HSE06+D3 predicts that rhombohedral Bi3InSe6 (space group R3m) has a computed direct band gap of 0.77 eV, a computed band gap including spin-orbit coupling of 0.07 eV, a density of 7.63 g/cm3 and a ΔE vs. competing phases of 2 meV/atom. Experimentally, Bi1.5In0.5Se3 (alloy, R-3m) has a band gap of 0.6 eV (film, optical).
HSE06+D3 predicts that Ag2HgSnTeSe3 (space group P1) has a computed direct band gap of 0.65 eV, a computed band gap including spin-orbit coupling of 0.53 eV, a density of 6.64 g/cm3 and a ΔE vs. competing phases of 40 meV/atom.
hybrid DFT (HSE06) gives monoclinic ordered GeSe0.2S0.8 (space group P2_1/c) a computed direct band gap of 1.60 eV and a computed band gap including spin-orbit coupling of 1.59 eV.
hybrid DFT (HSE06) predicts that triclinic BiInTa2O8 (space group P-1) has a computed direct band gap of 4.47 eV and a computed band gap including spin-orbit coupling of 4.30 eV.
hybrid DFT (HSE06) predicts that monoclinic CaLaCoNbO6 (space group Pc) has a computed direct band gap of 3.90 eV.
HSE06+D3 predicts that layered monoclinic GeSe2 has a computed direct band gap of 2.44 eV, a density of 4.61 g/cm3 and a ΔE vs. competing phases of 17 meV/atom. Experimentally, it has a band gap of 2.5 eV (crystalline) and a density of 4.39 g/cm³ (layered, α-GeS2 type).
hybrid DFT (HSE06) predicts that monoclinic Y2Si3O3N4 (space group P2_1) has a computed direct band gap of 5.12 eV and a computed band gap including spin-orbit coupling of 4.62 eV.
hybrid DFT (HSE06) gives tetragonal ZrGeO4 (space group I4_1/a) a computed direct band gap of 5.98 eV, a computed band gap including spin-orbit coupling of 5.82 eV, a density of 6.07 g/cm3 and a ΔE vs. competing phases of -15 meV/atom.
hybrid DFT (HSE06) gives K2SnTe3 (space group Cmce) a computed direct band gap of 1.65 eV and a computed band gap including spin-orbit coupling of 1.47 eV.
hybrid DFT (HSE06) predicts that monoclinic Cu2ZnSiTe2Se2 (space group C2) has a computed direct band gap of 1.39 eV, a density of 5.46 g/cm3 and a ΔE vs. competing phases of 16 meV/atom.
hybrid DFT (HSE06) gives trigonal BaSnTeO6 (space group P312) a computed direct band gap of 4.65 eV.
hybrid DFT (HSE06) gives orthorhombic SrGdCuSe3 (space group Pnma) a computed direct band gap of 1.86 eV.
HSE06+D3 predicts that monoclinic BaHoAgS3 (space group C2/m) (remark: 4f levels left out) has a computed direct band gap of 1.74 eV.
hybrid DFT (HSE06) gives monoclinic Li2B2Se5 (space group C2/c) a computed direct band gap of 2.70 eV and a computed band gap including spin-orbit coupling of 2.46 eV.
hybrid DFT (HSE06) predicts that KInTe2 (space group I-42d) has a computed direct band gap of 1.86 eV and a computed band gap including spin-orbit coupling of 1.72 eV.
r²SCANh predicts that monoclinic Sr4TiSn5O16 (space group Cm) has a computed direct band gap of 3.66 eV, a computed band gap including spin-orbit coupling of 3.52 eV, a density of 5.27 g/cm3 and a ΔE vs. competing phases of 162 meV/atom.